{"formula": "Al2B3N5", "sg": "R3m", "xc": "vdW-DF2", "theoretical smallest direct gap [eV]": 4.431}
{"formula": "tetragonal ordered In₀.₅Al₀.₅P", "sg": "No. 122", "case": "-3% biaxial strain in the (001) plane", "xc": "HISS+SOC", "theoretical smallest direct gap [eV]": 2.716, "energy relative to the unstrained cell [meV/atom]": 17.03, "mean in-plane stress, positive in tension [GPa]": -4.156, "expt.": "In0.5Al0.5P (zincblende random alloy, F-43m): smallest direct gap 2.6 eV (film, low-temperature optical absorption)"}
{"formula": "monoclinic BaSrGe₄As₄", "sg": "No. 10", "xc": "HSE06 hybrid DFT", "remark": "doubtful: the k-mesh, or the interpolation on it, may be too coarse", "theoretical smallest direct gap [eV]": 0.189}
{"formula": "K2NiF4-type Ba₂ZrO₄", "case": "+2% uniaxial strain along [100]", "xc": "HSE06 hybrid DFT", "theoretical smallest direct gap [eV]": 4.689}
{"formula": "hexagonal Ca₄N₂ClI", "sg": "No. 187", "xc": "GW (G0W0@r²SCAN)", "theoretical smallest direct gap [eV]": 3.851}
{"formula": "tetragonal Rb₂Mg₂PSb", "sg": "No. 99", "xc": "GW (G0W0@r²SCAN)", "theoretical smallest direct gap [eV]": 2.170}
{"formula": "tetragonal Rb₅AgSOTe", "sg": "No. 99", "xc": "HSE06 hybrid DFT", "theoretical smallest direct gap [eV]": 2.583}
{"formula": "CdZn3Se4", "sg": "R3m", "case": "+2.4% biaxial strain in the (11-20) plane, other dimensions held", "xc": "GW (G0W0@r²SCAN)", "theoretical smallest direct gap [eV]": 1.745, "expt.": "CdZn3Se4 (alloy, F-43m): band gap 2.46 eV (film, 15 K, photoluminescence)"}
{"formula": "orthorhombic InGaAl₂N₄", "sg": "No. 38", "case": "-1.5% biaxial strain in the (001) plane", "xc": "HSE06 hybrid DFT", "theoretical smallest direct gap [eV]": 2.919}
{"formula": "Fr2AgSbBr2Cl4", "sg": "I4/mmm", "xc": "optB86b-vdW", "theoretical smallest direct gap [eV]": 2.195}
{"formula": "monoclinic CaTl₂I₄", "sg": "No. 12", "xc": "HISS", "theoretical smallest direct gap [eV]": 3.761}
{"formula": "monoclinic ScAs₃Se₄Te₂", "sg": "No. 8", "xc": "r²SCAN+D3(BJ)", "theoretical smallest direct gap [eV]": 0.567}
{"formula": "monoclinic NaSbOCl₄", "sg": "No. 12", "xc": "HSE06+D3(BJ)", "theoretical smallest direct gap [eV]": 3.132, "shear modulus (Hill average) [GPa]": 16.35, "Young's modulus (Hill average) [GPa]": 41.56, "Poisson's ratio (Hill average)": 0.271}
{"formula": "monoclinic LaAlTe₂", "sg": "No. 6", "case": "-3.6% uniaxial strain along [001]", "xc": "HSE06 hybrid DFT", "theoretical smallest direct gap [eV]": 0.818, "energy relative to the unstrained cell [meV/atom]": 12.28, "uniaxial stress, positive in tension [GPa]": -3.861}
{"formula": "monoclinic SrCa₂Ga₂As₄", "sg": "No. 12", "xc": "HISS", "theoretical smallest direct gap [eV]": 1.038}
{"formula": "hexagonal SrAgAs", "sg": "No. 194", "xc": "PBE0", "theoretical smallest direct gap [eV]": 1.004}
{"formula": "rhombohedral ordered Si₀.₅Sn₀.₅", "sg": "No. 166", "xc": "HSE06 hybrid DFT", "theoretical smallest direct gap [eV]": 0.936}
{"formula": "orthorhombic ordered Mg₀.₇₅Cd₀.₂₅O", "sg": "No. 65", "xc": "DD-r²SCANH", "theoretical smallest direct gap [eV]": 5.503}
{"formula": "ZnV2O6", "sg": "C2", "case": "-1.5% biaxial strain in the (100) plane", "xc": "B3LYP", "theoretical smallest direct gap [eV]": 4.348, "expt.": "unstrained ZnV2O6 (C2/m): smallest direct gap 2.6 eV (powder, diffuse reflectance)"}
{"formula": "tetragonal Cs₂SeI₄", "sg": "No. 139", "case": "+1.2% biaxial strain in the (001) plane", "xc": "HSE06 hybrid DFT", "theoretical smallest direct gap [eV]": 2.638, "energy relative to the unstrained cell [meV/atom]": 0.492, "mean in-plane stress, positive in tension [GPa]": 0.124}
{"formula": "tetragonal In₂GaAlAs₄", "sg": "No. 115", "xc": "DFT (PBEsol)", "theoretical smallest direct gap [eV]": 0.232}
{"formula": "wurtzite AlAs", "case": "-1.2% uniaxial strain along [0001]", "xc": "HSE06 hybrid DFT", "theoretical smallest direct gap [eV]": 2.454, "expt.": "unstrained AlAs (F-43m): smallest direct gap 3.0 eV (approximate)"}
{"formula": "K2PdO2", "sg": "Cmc21", "xc": "DD-RSH-CAM", "theoretical smallest direct gap [eV]": 5.429}
{"formula": "tetragonal K₂AgSbO₄", "sg": "No. 82", "case": "+1% biaxial strain in the (001) plane", "xc": "DD-r²SCANH", "theoretical smallest direct gap [eV]": 3.892}